Task: estimate the PBE+D3(BJ) result for Al2S2Se (P-3m1).
Answer: formation energy -0.83 eV atom⁻¹

Task: estimate the revPBE result for NW (P63mc) (remark: doubtful: it includes the strain energy of another functional's geometry).
Answer: formation energy 0.04 eV atom⁻¹
When NW (phase not stated) is measured, the formation enthalpy is -24 kJ/mol, or -0.124 eV/atom.

Task: estimate the DFT (PBE) result for BTa2 (I4/mcm) (remark: doubtful: it includes the strain energy of another functional's geometry).
Answer: formation energy -0.52 eV atom⁻¹

Q: What does DFT (PBE) give for O2V(R) (spin-polarized, FM)?
A: The formation energy is -2.36 eV atom⁻¹.
In the lab, VO2 (tetragonal, P42/mnm) shows a formation enthalpy of -713 kJ/mol.

Q: What does SCAN give for ordered MgHf0.5Zr0.5O3 (Fm-3m) (remark: doubtful: it includes the strain energy of another functional's geometry)?
A: The formation energy is -2.86 eV atom⁻¹.

Q: What does MACE-MPA-0 (machine-learned potential) give for P4Sb2Zn3 (P-43m)?
A: The formation energy is 0.14 eV atom⁻¹.

Task: estimate the SevenNet-0 (machine-learned potential) result for Al2GaO6Sc (R3).
Answer: formation energy -2.85 eV atom⁻¹

Q: What does DFT-LDA give for TiAl3 (C2/m)?
A: The formation energy is -0.17 eV atom⁻¹.
In the lab, TiAl3 (I4/mmm) shows a formation enthalpy of -149.6 kJ/mol (from fcc Al and alpha-Ti).

Q: What does RPBE give for N4TaW3 (P-3m1) (remark: doubtful: it includes the strain energy of another functional's geometry)?
A: The formation energy is -0.22 eV atom⁻¹.

Q: What does MACE-MPA-0 (machine-learned potential) give for Ga3La (Pm-3m)?
A: The formation energy is -0.50 eV atom⁻¹.

Q: What does DFT (PBEsol) give for ordered Ge2.5Si0.5N4 (F-43m) (remark: doubtful: it includes the strain energy of another functional's geometry)?
A: The formation energy is -0.28 eV atom⁻¹.

Task: estimate the DFT (PBEsol) result for GeHfO8Si2 (P3m1).
Answer: formation energy -2.61 eV atom⁻¹

Q: What does DFT-LDA give for Y2Sc5GaN8 (C222)?
A: The formation energy is -1.99 eV atom⁻¹.

Task: estimate the SevenNet-l3i5 (machine-learned potential) result for Ge3Sc2Se3Te3 (C2/m).
Answer: formation energy -0.69 eV atom⁻¹

Q: What does vdW-DF-cx give for AlMg2Mn3Se8 (R-3m) (remark: doubtful: it includes the strain energy of another functional's geometry)?
A: The formation energy is -0.70 eV atom⁻¹.

Q: What does vdW-DF give for AlAs2B (Cmm2) (remark: doubtful: it relaxed to a cell whose proportions differ from the given one's by over 8%)?
A: The formation energy is 0.26 eV atom⁻¹.

Task: estimate the r2SCAN+rVV10 result for cubic Laves phase Ir2Th.
Answer: formation energy -0.86 eV atom⁻¹
Experiment gives Ir2Th (Fd-3m) a formation enthalpy of -234 kJ/mol (high-temperature direct synthesis calorimetry).

Q: What does PBE+D3 give for Mg3ZnS4 (Cmmm)?
A: The formation energy is -1.30 eV atom⁻¹.

Task: estimate the r2SCAN+SOC result for NbZrTi2Si8 (Amm2) (remark: doubtful: it includes the strain energy of another functional's geometry).
Answer: formation energy -0.53 eV atom⁻¹

Q: What does DFT (PBE) give for Ge11Si (Cm) (remark: doubtful: it includes the strain energy of another functional's geometry)?
A: The formation energy is 0.03 eV atom⁻¹.

Q: What does DFT (PBE) give for Co4TaW (P-3m1)?
A: The formation energy is -0.11 eV atom⁻¹.

Task: estimate the MACE-MPA-0 (machine-learned potential) result for Ru5Pt3 (P-6m2).
Answer: formation energy 0.01 eV atom⁻¹

Task: estimate the PBEsol+D3(BJ) result for a sheet of InSb3Se6 (remark: doubtful: it includes the strain energy of another functional's geometry).
Answer: formation energy -0.20 eV atom⁻¹

Task: estimate the PET-OMat-S (machine-learned potential) result for Co2Hg9K (P6/mmm).
Answer: formation energy 0.14 eV atom⁻¹

Task: estimate the DFT (PBE) result for Tm2RuCo2Ga9 (Cmcm).
Answer: formation energy -0.48 eV atom⁻¹

Q: What does DFT-LDA give for Hf2Ti2NbN5 (Cm)?
A: The formation energy is -2.29 eV atom⁻¹.

Task: estimate the r2SCAN meta-GGA result for GeSi2 (P3m1).
Answer: formation energy 0.03 eV atom⁻¹

Task: estimate the rev-vdW-DF2 result for Bi3Ge4InTe10 (Pm) (remark: doubtful).
Answer: formation energy -0.17 eV atom⁻¹

Q: What does DFT (PBEsol) give for Al4As5In2P (Cm)?
A: The formation energy is -0.35 eV atom⁻¹.

Q: What does DFT (PBEsol) give for CoIn8La2 (P4/mmm)?
A: The formation energy is -0.40 eV atom⁻¹.

Task: estimate the MS2 result for NaSb (P63/mmc) (remark: doubtful: it includes the strain energy of another functional's geometry).
Answer: formation energy 0.41 eV atom⁻¹
When NaSb (P21/c) is measured, the formation enthalpy is -66.11 kJ/mol (selected value of Hultgren et al.).

Q: What does MACE-MPA-0 (machine-learned potential) give for Co3Ge2SiTa3 (P-6)?
A: The formation energy is -0.44 eV atom⁻¹.